DFT results

SiO2, film with its surfaces parallel to the (100) planes, ~8 Å thick, outermost O replaced by Se; PBE; nearest-neighbor distance averaged over all atoms 1.881 Å; thickness d from the bottommost to the topmost atom 9.827 Å; first-neighbor distance from a substitutional site to the film's host atoms 2.374 Å
triclinic SnSeS in No. 1, atomically thin sheet, 1-layer slab; PBE+D3(BJ); nearest-neighbor distance averaged over all atoms 2.628 Å; thickness d from the bottommost to the topmost atom 3.249 Å; lattice parameter a 6.482 Å; lattice constant b 11.23 Å
tetragonal Ni2B in No. 140; AM05; N(E) within ~0.4 eV of EF 0.614 states/eV per atom
Sc3Ga2N5 in I4/mmm, (110) surface, 8.8 Å film; PBE; electron affinity χ 2.95 eV
Ti2CrCN2 in P-3m1; PBEsol; lattice parameter a 2.989 Å; unit-cell parameter c 7.139 Å
β-MgAgSb in No. 129, neutral Ag antisite on the Sb site, supercell size: 24 atoms, reference: pure elements; PBE (remark: doubtful); defect formation enthalpy ΔHf 0.52 eV
(010)-oriented monoclinic Ti2SiGe surface in No. 12, film thickness 3.6 Å; r2SCAN; surface formation energy 1.68 J/m²
InBi2SbS2Te4, Mg replacing Bi (site 2 of 2) in a sheet, substitution level 1/4; PBE (remark: doubtful); vacuum work function 5.57 eV
tetragonal Zn5S3Se2 in No. 119, Bi replacing Zn (next to 4 S), substitution level 1/25; r²SCAN+D3(BJ)-ATM (remark: doubtful: it includes the strain energy of another functional's geometry); energy of substitution 3.56 eV
orthorhombic CuTi in No. 38; MS2 (remark: doubtful: it includes the strain energy of another functional's geometry); formation enthalpy 0.07 eV atom⁻¹; vs experiment: CuTi (P4/nmm): formation enthalpy -22.2 kJ/mol (powder, calorimetry)
alpha-InCuSe2, neutral In-site vacancy, 32-atom supercell; PBE; average displacement of first-nearest-neighbor atoms away from the defect site -0.141 Å; greatest distance moved by any host atom 0.165 Å
triclinic Zn10S6TeSe3 in No. 1; PBE (remark: doubtful: it includes the strain energy of another functional's geometry); formation enthalpy -0.71 eV atom⁻¹
CoNiSi4 in C2/m, (001) surface, 6.4 Å film; PBEsol; surface formation energy 2.02 J/m²
(101)-oriented tetragonal Co2SrP2 surface in No. 139, film thickness 3.5 Å; r2SCAN; computed electronic band gap 0.00 eV
(11-20)-oriented wurtzite HgS surface, film thickness 4.2 Å; PBEsol; VBM depth below vacuum 5.64 eV; vs experiment: HgS (phase not stated): ionisation energy 5.9 eV (photoelectric threshold)
orthorhombic TiGeO4 in No. 65, In replacing Ge, 25% In-doped; PBEsol; lattice parameter a 6.512 Å; lattice constant b 6.461 Å; unit-cell parameter c 2.957 Å; doped-site bond distance d_avg, averaged over the 6 nearest neighbours 2.113 Å; atomic volume change ΔΩ/Ω0 4.459 %
VO2(R), (001) surface plane, film thickness 5.7 Å; PBE; surface formation energy 0.97 J/m²
cubic perovskite TiSrO3, neutral Ti-site vacancy, supercell size: 40 atoms, reference: pure elements; PET-OMat-S (machine-learned potential); defect formation enthalpy ΔHf 14.35 eV
Au2AgSn in Cmcm; PBEsol; lattice parameter a 5.895 Å; lattice constant b 10.25 Å; unit-cell parameter c 4.928 Å; mass per unit volume 13.84 g/cc; nearest-neighbor distance averaged over all atoms 2.865 Å; min. internuclear distance 2.856 Å
(010)-oriented monoclinic Cd2MgSeTe2 surface in No. 8, film thickness 11.2 Å; LAK; electron affinity χ 3.60 eV
hexagonal BAs in No. 194, atomically thin sheet, 2L; LDA; energy of cleavage 0.17 J/m²
orthorhombic TiHfSi4 in No. 38, neutral Hf-site vacancy, 30-atom supercell; PBEsol; N(E) within ~0.4 eV of EF 0.263 states/eV per atom
(110)-oriented orthorhombic Hg2SeTe surface in No. 26, film thickness 11.6 Å; PBE+D3(BJ); computed Eg (direct) 0.395 eV
villiaumite (NaF); PBEsol; formation enthalpy -2.69 eV atom⁻¹; vs experiment: formation enthalpy -573.6 kJ/mol (villiaumite, 298 K)
GaB5As6 in Pmm2, neutral B-on-As antisite (site 3 of 4), 24-atom cell; r2SCAN; average displacement of first-nearest-neighbor atoms away from the defect site -0.232 Å; greatest distance moved by any host atom 0.256 Å
rhombohedral ZnMgGe2O6 in No. 146, Ga replacing Ge (site 1 of 2), substitution level 1/8; revPBE+D3(BJ); computed largest eigenvalue gap in the neighborhood of the Fermi level 3.118 eV; computed E_gap (HOMO-LUMO) 0.000 eV
tetragonal Ti4Zr4N5 in No. 115, vanadium replacing Ti (site 1 of 2), substitution level 1/8; MACE-MPA-0 (machine-learned potential); energy of substitution 1.03 eV
monoclinic Hf3ZrN4 in No. 12; PBE; computed electronic band gap 0.00 eV
In2PSb in P3m1, neutral P vacancy, 36-atom cell; r2SCAN; average displacement of first-nearest-neighbor atoms away from the defect site -0.358 Å; greatest distance moved by any host atom 1.293 Å
(0001)-oriented hcp Li surface, film thickness 7.6 Å; MEAM (force field); surface formation energy 0.37 J/m²
(11-20)-oriented hexagonal CuCo surface in No. 187, film thickness 3.7 Å; PBEsol; N(E) within ~0.2 eV of EF 1.088 states/eV per atom; near-EF spin polarization -64.13 %; highest spin magnetic moment among all atomic sites 1.898 μ_B
trigonal Ga3AsSb2 in No. 156, neutral As antisite on the Ga site (next to 3 As and 1 Sb), 24-atom supercell; PBE; N(E) within ~0.4 eV of EF 0.101 states/eV per atom